First-principles data

Ca4KAsO3 (space group P-6m2) was studied in DFT-PBE, where its mean electron effective mass equals 0.38 electron masses.
Within DFT (LDA), ordered Hg0.5Zn0.5Se (space group P3m1) is found to have a volume of 25 Å³ per atom.
PtScSb (space group F-43m) (on the lattice of ScNiSb) was studied in DFT-PBEsol, where its calculated smallest direct gap equals 1.978 eV.
Within rigid-ion Morse (force field), Ba3ZrTi2O9 (space group P4/mmm) (-3% biaxial strain in the (100) plane) is found to have an energy relative to the unstrained cell of 26.69 meV/atom and a mean in-plane stress, positive in tension of -11.18 GPa.
As measured, unstrained In2CdS4 (Fd-3m) has an electron mass of 0.19 m_e (single crystal, density-of-states mass from Seebeck and Hall measurements). Within DFT-PBE, cubic In2CdS4 (on the lattice of MgIn2S4) is found to have a mean electron effective mass of 0.12 electron masses.
Within PBE+D3(BJ), SnVSe4 (space group P-3m1) is found to have a formation energy of -0.4 eV per atom.
ordered In0.5Ga0.5Se (space group P-6m2) (on the lattice of InGaS2) was studied in DFT-HSE06, where its calculated band gap equals 1.4 eV.
Experiment gives Ba0.5Sr0.5TiO3 (alloy, Pm-3m) an optical gap of 3.2 eV (film, spin-coated at 8000 rpm on Si(100), annealed 850 C, reflectance Tauc plot). BaSrTi2O6 (space group P4/mmm) was studied in RPBE, where its calculated band gap equals 1.8 eV.
Within DFT-PBE, VHfN2 (space group P4/mmm) (spins ferromagnetic) is found to have a density of states within about 0.4 eV of the Fermi level of 0.658 states/eV per atom and a spin polarisation near the Fermi level of 38.42 %.
A sheet of NbSe2 was studied in SCAN, where its density of states within about 0.2 eV of the Fermi level equals 0.874 states/eV per atom.
SnCuAg2 (space group P2_1/m) (+4.5% biaxial strain in the (100) plane, other dimensions held) was studied in LAK, where its calculated band gap equals 0.0 eV.
sigma-Ni2P2O7 (space group P21/c) (-2% biaxial strain in the (001) plane) was studied in DFT-PBEsol (remark: not the ground state), where its largest spin moment on one atom equals 1.613 μB, its energy relative to the unstrained cell equals 5.889 meV/atom and its mean in-plane stress, positive in tension equals -4.477 GPa.
chalcopyrite GaCuS2 (-1.2% biaxial strain in the (100) plane) was studied in DFT-r2SCAN, where its energy relative to the unstrained cell equals 1.860 meV/atom and its mean in-plane stress, positive in tension equals -1.312 GPa.
Measurements on InS (Pnnm) find a band gap of 2.11 eV (orthorhombic, single crystal, 10 K, optical absorption). orthorhombic InS was studied in GW (G0W0@PBE), where its calculated band gap equals 1.6 eV.
IrTiO4 (space group I-4m2) (+2% uniaxial strain along [110]) was studied in DFT-PBE, where its density of states within about 0.2 eV of the Fermi level equals 0.622 states/eV per atom, its energy relative to the unstrained cell equals 2.242 meV/atom and its uniaxial stress, positive in tension equals 2.910 GPa.
AlGa2SbAs2 (space group I-4m2) was studied in DFT-PBEsol, where its formation energy equals -0.3 eV per atom.